Simulation summary

crystal & symmetry & system & experimental value & theory & result \\
\hline
ScAlTiO5 & Pnnm & - & - & DFT (r2SCAN) & computed direct gap E_g^dir 2.95 eV \\
SiO2 & Ama2 & - & SiO2 (P42/mnm): optical gap 8.75 eV (single crystal, 290 K, optical absorption threshold) & hybrid DFT (HSE06) & computed direct gap E_g^dir 7.57 eV \\
MnAlO3(OH) & Pm & - & - & hybrid DFT (HSE06) & computed direct gap E_g^dir 3.20 eV \\
(KrF2)2·HF & Cm & - & - & hybrid DFT (HSE06) & computed direct gap E_g^dir 5.08 eV \\
CaS & P4/nmm & no spin & CaS (Fm-3m): smallest direct gap 5.34 eV & DFT (r2SCAN) & computed direct gap E_g^dir 3.96 eV \\
Li2SrF4 & I-4 & - & - & hybrid DFT (HSE06) & computed direct gap E_g^dir 9.45 eV \\
Fe3VO6 & Pna2_1 & - & - & hybrid DFT (HSE06) & computed direct gap E_g^dir 1.66 eV \\
AsTeCl & R3m & - & - & hybrid DFT (HSE06) & computed direct gap E_g^dir 1.79 eV \\
AlSi3N5 & P21/m & - & - & DFT (r2SCAN) & computed direct gap E_g^dir 3.85 eV \\
AgMn2AlTe4 & P-4m2 & - & - & hybrid DFT (HSE06) & computed direct gap E_g^dir 1.36 eV; computed E_g (with SOC) 1.17 eV \\
Lu2MnO3(CN2) & P-6m2 & - & - & hybrid DFT (HSE06) & computed direct gap E_g^dir 2.70 eV \\
YInTiO5 & C2/m & - & - & DFT (r2SCAN) & computed direct gap E_g^dir 3.60 eV \\
Na2RuO4 & Fddd & - & - & hybrid DFT (HSE06) & computed direct gap E_g^dir 2.43 eV \\
Cs2Ag2HgAs2 & C2/m & - & - & hybrid DFT (HSE06) & computed direct gap E_g^dir 2.20 eV \\
Be4BC2N & R-3m & - & - & hybrid DFT (HSE06) & computed direct gap E_g^dir 2.15 eV \\
SrTcO3 & I4/mcm & - & - & hybrid DFT (HSE06) & computed direct gap E_g^dir 2.52 eV \\
Cr2Se2IBr & Pmm2 & - & - & hybrid DFT (HSE06) & computed direct gap E_g^dir 1.05 eV \\
vacancy-ordered double perovskite Cs2SnCl6 & - & - & optical gap 4.66 eV (diffuse reflectance) & hybrid DFT (HSE06) & computed direct gap E_g^dir 4.03 eV \\
Ba4ZrN4 & P-1 & - & - & hybrid DFT (HSE06) & computed direct gap E_g^dir 1.85 eV \\
NaAuHfO3 & C2/m & - & - & DFT (r2SCAN) & computed direct gap E_g^dir 2.66 eV \\
ZnWO4 & P2/c & - & density 7.8 g/cm³ (experimental density) & B3LYP & computed direct gap E_g^dir 4.77 eV; computed E_g (with SOC) 4.73 eV; crystallographic density D_x 7.61 g/cc; E_hull (compound itself excluded from the hull) 78 meV per atom \\
ScGaHfO5 & P-1 & - & - & DFT (r2SCAN) & computed direct gap E_g^dir 4.24 eV \\
LiCdZnInTe4 & I-4 & - & - & hybrid DFT (HSE06) & computed direct gap E_g^dir 2.05 eV; crystallographic density D_x 5.18 g/cc; E_hull (compound itself excluded from the hull) 2 meV per atom \\
BaY2TiO6 & R3 & - & - & DFT (r2SCAN) & computed direct gap E_g^dir 2.26 eV \\